Formula; Space group; System; observed; Functional; Remark; Work function [eV]
orthorhombic CoNiAl₂ (1 1 0) surface; Pmm2, orthorhombic; 6.5 Å film; -; PBE; -; 4.55
hexagonal close-packed ruthenium (101̄0) surface; -; 9.3 Å film; work function 4.6 eV (single crystal, (10-10) face, recommended from several methods); r²SCAN; -; 4.74
tetragonal LaFe₂Ge₂ (1 0 1) surface; I4/mmm, tetragonal; 3.8 Å film; -; r²SCAN; doubtful; 4.77
Ca2Au2Pb; P4/mbm; (100) surface, 11.9 Å film; -; LDA; -; 3.19
orthorhombic WMo₂Si₆ (0 0 1) surface; C222, orthorhombic; 13.1 Å film; -; LDA; -; 4.47
Ag2Cd; Immm; (110) surface, 9.8 Å film; -; vdW-DF-cx; -; 4.56
HfTiTaN3; P3m1; (11-20) surface, 6.1 Å film; -; PBE; -; 2.93
Co2PtAl; I4/mmm; (100) surface, 9.1 Å film; -; PBEsol; -; 4.78
FePtNi2; Pmmm; (110) surface, 6.3 Å film; -; LDA; -; 5.41
Fe₃Co; -; slab cut parallel to the (010) plane, about 8 Å thick ({110} on the underlying cubic axes), with Pd for the outermost Co; -; LDA; -; 4.98
nickel diarsenide; -; slab cut parallel to the (111) plane, about 10 Å thick, with Bi for the outermost As; -; PBE; -; 3.95
hexagonal vanadium disilicide (0001) surface; -; 4.2 Å film; VSi2 (P6222): work function 3.2 eV (298 K); r²SCAN; -; 4.36
Ru3Ga; P63/mmc; (0001) surface, 8.7 Å film; -; BLYP; doubtful; 4.21
rhombohedral CoPtSi₄ (112̄0) surface; R3̄m, rhombohedral; 3.9 Å film; -; PBE; -; 4.72
MoPI; P63mc; sheet, 2 layers; -; r²SCAN; doubtful; 3.32
dhcp cobalt (0001) surface; -; 13.9 Å film; Co (hcp, P63/mmc): work function 5.1 eV ((0001) face, 300 K, photoemission); PBEsol; -; 5.20